Computed values

crystal & observed & theory & cell volume per atom [Å^3/atom] \\
\hline
face-centered cubic Rh & volume = 13.75 Å³/atom (diffraction) & PET-OMAD-S (machine-learned potential) & 13.5 \\